First-principles data

Q: What does SevenNet-l3i5 (machine-learned potential) give for tetragonal intermetallic MnCoPd₃Pt₃ (P4̄m2)?
A: The lowest zone-center optical phonon frequency (negative if imaginary) is 84.92 1/cm.

Q: What does PET-OMat-S (machine-learned potential) give for tetragonal lutetium tantalate (P4̄m2)?
A: The lowest zone-center optical phonon frequency (negative if imaginary) is -145.3 1/cm.

Q: What does PET-OMAD-S (machine-learned potential) give for tetragonal Li₂PbSnTe₄ (lithium lead tin telluride) (I4̄)?
A: The lowest zone-center optical phonon frequency (negative if imaginary) is 20.90 1/cm.

Task: estimate the GGA-PBEsol result for a freestanding sheet of gallium telluride (at the lattice parameters of GaSe).
Answer: lowest zone-center optical phonon frequency (negative if imaginary) 41.60 1/cm

Task: estimate the PET-OMat-S (machine-learned potential) result for cubic PtIrSi (platinum iridium silicide) (F4̄3m).
Answer: lowest zone-center optical phonon frequency (negative if imaginary) 175.1 1/cm

Q: What does PET-OMAD-S (machine-learned potential) give for orthorhombic Ag₅InSnSb (silver indium tin antimonide) (Pmm2)?
A: The lowest zone-center optical phonon frequency (negative if imaginary) is 45.39 1/cm.

Task: estimate the PET-OMat-S (machine-learned potential) result for hexagonal sodium arsenide (P6₃/mmc).
Answer: lowest zone-center optical phonon frequency (negative if imaginary) 56.56 1/cm

Q: What does SevenNet-l3i5+D3(BJ) (machine-learned potential) give for monoclinic Mg₂GeTiO₆ (Cc)?
A: The lowest zone-center optical phonon frequency (negative if imaginary) is 73.04 1/cm.

Task: estimate the MACE-MPA-0 (machine-learned potential) result for tetragonal sodium alanate (I4̄m2).
Answer: lowest zone-center optical phonon frequency (negative if imaginary) -272.9 1/cm

Task: estimate the MACE-MPA-0 (machine-learned potential) result for trigonal Hg₆SSe₄Te (P3m1).
Answer: lowest zone-center optical phonon frequency (negative if imaginary) 16.04 1/cm

Q: What does MACE-MPA-0+D3(BJ) (machine-learned potential) give for tetragonal indium phosphate (I4₁/amd)?
A: The lowest zone-center optical phonon frequency (negative if imaginary) is 95.58 1/cm.

Task: estimate the PET-OMat-S (machine-learned potential) result for orthorhombic PtCo₅Si₃ (platinum cobalt silicide) (Amm2).
Answer: lowest zone-center optical phonon frequency (negative if imaginary) 75.37 1/cm

Q: What does PW91 give for trigonal Cd₂AsCl (P3m1) (uniaxial strain ∥ [0001]: +2%)?
A: The lowest zone-center optical phonon frequency (negative if imaginary) is 35.44 1/cm.

Q: What does r²SCAN give for a freestanding sheet of Al₂SeS?
A: The lowest zone-center optical phonon frequency (negative if imaginary) is 76.79 1/cm.

Q: What does PET-MAD-S 1.6 (machine-learned potential) give for SbGaPAs (Pm)?
A: The lowest zone-center optical phonon frequency (negative if imaginary) is 30.17 1/cm.

Q: What does GGA-PBEsol give for tetragonal ZrHfN₂F₂ (P4̄m2) (uniaxial strain ∥ [110]: +1%)?
A: The lowest zone-center optical phonon frequency (negative if imaginary) is 102.7 1/cm and the ε∞ (isotropic average) is 6.450.

Task: estimate the MACE-MPA-0 (machine-learned potential) result for hexagonal intermetallic LiBaBi (P6̄m2).
Answer: lowest zone-center optical phonon frequency (negative if imaginary) 51.80 1/cm

Q: What does GGA-PBEsol give for LaLuO3 (R-3c)?
A: The lowest zone-center optical phonon frequency (negative if imaginary) is -117.1 1/cm.

Task: estimate the MACE-MPA-0+D3(BJ) (machine-learned potential) result for trigonal AlGaNP (P3m1) (-3% [112̄0] uniaxial strain, lateral dimensions fixed).
Answer: lowest zone-center optical phonon frequency (negative if imaginary) 114.0 1/cm

Task: estimate the LDA result for β-gallium selenide (P = 1.5 GPa).
Answer: lowest zone-center optical phonon frequency (negative if imaginary) 25.16 1/cm

Q: What does GFN1-xTB (tight binding) give for trigonal Ga₃InN₃As (P3m1)?
A: The lowest zone-center optical phonon frequency (negative if imaginary) is 43.68 1/cm.

Task: estimate the GFN1-xTB (tight binding) result for trigonal platinum disulfide (P3̄m1).
Answer: lowest zone-center optical phonon frequency (negative if imaginary) -249.0 1/cm

Experiment gives unstrained Si2N2O (Cmc21) a refractive index of 1.855 (at 589 nm, middle principal value).
Q: What does LDA give for sinoite (disilicon dinitride oxide) (uniaxial strain ∥ [100]: -1.2%)?
A: The lowest zone-center optical phonon frequency (negative if imaginary) is 174.1 1/cm, the ε∞ (isotropic average) is 3.369 and the long-wavelength index of refraction (isotropic average) is 1.836.

Q: What does PET-MAD-S 1.6 (machine-learned potential) give for monoclinic ZnCdSc₄Se₈ (zinc cadmium scandium selenide) (C2)?
A: The lowest zone-center optical phonon frequency (negative if imaginary) is 31.03 1/cm.

Q: What does GGA-PBEsol give for cubic LaAlO3 (Pm-3m) (+4.5% biaxial strain in the (111) plane, other dimensions held)?
A: The lowest zone-center optical phonon frequency (negative if imaginary) is 69.39 1/cm.

Task: estimate the GGA-PBEsol result for rhombohedral strontium subnitride (R3̄m) (+2.4% [0001] uniaxial strain, lateral dimensions fixed).
Answer: lowest zone-center optical phonon frequency (negative if imaginary) 99.75 1/cm

Task: estimate the PET-MAD-S 1.6 (machine-learned potential) result for δ-titanium hydride (Fm3̄m) (uniaxial strain ∥ [111]: -1.2%).
Answer: lowest zone-center optical phonon frequency (negative if imaginary) 1140 1/cm

Q: What does GGA-PBEsol give for tetragonal Sr₂TiSnO₆ (strontium titanium tin oxide) (I4/m) (+1.6% [100] uniaxial strain, lateral dimensions fixed)?
A: The lowest zone-center optical phonon frequency (negative if imaginary) is -64.50 1/cm.

Task: estimate the GGA-PBE result for orthorhombic aluminum niobate (Cmmm) (+2% biaxial (001) strain at constant perpendicular cell length).
Answer: lowest zone-center optical phonon frequency (negative if imaginary) -105.1 1/cm, ε∞ (isotropic average) 5.206 and long-wavelength index of refraction (isotropic average) 2.282

Q: What does PET-OMAD-S (machine-learned potential) give for monoclinic Ti₃HfSi₂Ge₂ (Pm)?
A: The lowest zone-center optical phonon frequency (negative if imaginary) is 112.9 1/cm.

Q: What does PET-OMAD-S (machine-learned potential) give for tetragonal hafnium oxide (P4₂/nmc) (+3% [100] uniaxial strain, lateral dimensions fixed)?
A: The lowest zone-center optical phonon frequency (negative if imaginary) is -77.69 1/cm.

Q: What does GGA-PBE give for MgHgSeTe (Pmm2)?
A: The lowest zone-center optical phonon frequency (negative if imaginary) is 26.59 1/cm.